DFT results

| compound | symmetry | system | theory | remark | result | lab value |
|---|---|---|---|---|---|---|
| Rb2Au2I5Cl | Cm | -1% (100) biaxial strain | DFT (LDA) | - | elastic strain energy 1.278 meV per atom; average in-plane stress (σxx + σyy)/2 (tensile > 0) -0.641 GPa | - |
| cuprite-type silver oxide | - | - | HSE03 | - | calculated bandgap energy 0.99 eV | band gap 1.2 eV (300 K) |
| NiSc | Pm-3m | biaxially strained by +3% in the (001) plane, cell otherwise fixed | MACE-MPA-0 (machine-learned potential) | without LO-TO splitting | ω_max(Γ) 153 cm-1 | - |
| Tl2SbCl | P-6m2 | - | rev-vdW-DF2 | - | V/N 30.8 A^3/atom | - |
| CdMn3Te4 | P-3m1 | - | r²SCAN+rVV10 | not the ground state | density of states within about 0.2 eV of the Fermi energy 0.442 states/eV per atom; spin polarization P close to the Fermi level 20.71 %; maximum atom-resolved spin moment 4.313 Bohr magnetons | - |
| delta1-molybdenum mononitride | - | - | DFT-PBE | - | V/N 10.2 A^3/atom | MoN (P63mc): volume 10.01 Å³/atom (diffraction) |
| AgBi2S3Br | P2_1/m | - | DFT-PBEsol | - | hole effective mass (harmonic mean over directions) 0.526 m0 | - |
| barium iron niobate | Fm-3m | - | hybrid DFT (HSE06) | - | calculated bandgap energy 2.60 eV | - |
| HfVO4 | Cmmm | +3% (001) biaxial strain | DFT-PBEsol | - | lattice parameter a 6.722 Å; b lattice parameter 6.787 Å; unit-cell edge length c 3.008 Å; density 7.101 g/cm^3; nearest-neighbor distance averaged over all atoms 1.977 Å; shortest bond length from V to its first coordination sphere 1.955 Å | - |
| HfTaSi4 | F222 | - | PET-OMAD-S (machine-learned potential) | - | B0 156 GPa | - |
| VTaO4 | Cmmm | - | PET-OMat-S (machine-learned potential) | - | V/N 11.5 A^3/atom | - |
| YTiGe | P4/nmm | - | DFT-PBEsol | - | density of states within about 0.2 eV of the Fermi energy 1.067 states/eV per atom | - |
| Zr2TiN3 | P-3m1 | - | rev-vdW-DF2 | - | enthalpy of formation -1.99 eV/atom | - |
| rock-salt niobium carbide | - | keeping the NbN lattice | DFT (LDA) | - | density of states within about 0.2 eV of the Fermi energy 0.344 states/eV per atom; mean magnitude of the group velocity on the Fermi surface 8.476 10⁵ m/s | - |
| MnTi2PbO6 | R3 | - | DFT-PBEsol | - | maximum atom-resolved spin moment 4.282 Bohr magnetons | - |
| titanium orthosilicate | F-43m | - | LAK | - | calculated bandgap energy 4.62 eV | - |